Within PET-OMAD-S (machine-learned potential), YInN2 (P4/mmm) is found to have a mean atomic volume of 13.6 Å3/atom.
TiFeCl6 (R3) was studied in optB88-vdW, where its mean atomic volume equals 21.8 Å3/atom.
Within GGA-PBEsol, Ge3Si (P3m1) is found to have a mean atomic volume of 22.1 Å3/atom.
Al1 B5 N5 P1 (P3m1) was studied in r²SCAN+rVV10, where its mean atomic volume equals 10.0 Å3/atom.
Within GFN1-xTB (tight binding), omega-Nb is found to have a mean atomic volume of 19.9 Å3/atom. Experiment gives Nb (Im-3m) a volume of 18.56 Å³/atom (diffraction).
Within AM05, As1 Rb1 Se2 Sr3 (P4/mmm) (biaxial ε_∥ = -3%, (001) plane) is found to have a mean atomic volume of 34.4 Å3/atom.
Within r2SCAN meta-GGA, Hf3SnO8 (P2/m) is found to have a mean atomic volume of 12.3 Å3/atom.
Si1 Sn5 (P-3m1) was studied in GGA-PBE, where its mean atomic volume equals 34.1 Å3/atom.
Within DFT-LDA, Mn2CoNiP2 (Pmn21) is found to have a mean atomic volume of 10.6 Å3/atom.
Al2 Cu1 Ni1 (P4/mmm) was studied in r2SCAN meta-GGA, where its mean atomic volume equals 12.3 Å3/atom.
Within WC, HfZrO4 (I-4m2) is found to have a mean atomic volume of 14.1 Å3/atom.
B2 Fe1 Mo2 (P4/mbm) (uniaxial strain ∥ [100]: -1%) was studied in GGA-PBEsol, where its mean atomic volume equals 10.2 Å3/atom. In experiments on unstrained B2 Fe1 Mo2 (P4/mbm), the volume is 10.60 Å³/atom (diffraction).
Within PET-OMat-S (machine-learned potential), cubic AlF3 (uniaxial strain ∥ [001]: +1.5%) is found to have a mean atomic volume of 12.2 Å3/atom. As measured, unstrained AlF3 (R-3c) has a volume of 10.92 Å³/atom (diffraction).
Al1 As1 B3 N3 (P3m1) (P = 2 GPa) was studied in r²SCAN+D3(BJ), where its mean atomic volume equals 10.6 Å3/atom.
Within r2SCAN meta-GGA, In1 N3 Sc2 (P4/mmm) (uniaxial strain ∥ [001]: +3%) is found to have a mean atomic volume of 12.0 Å3/atom.
Within r²SCAN+D4, Ca3 Ga1 (Fm-3m) (P = 2 GPa) is found to have a mean atomic volume of 28.0 Å3/atom.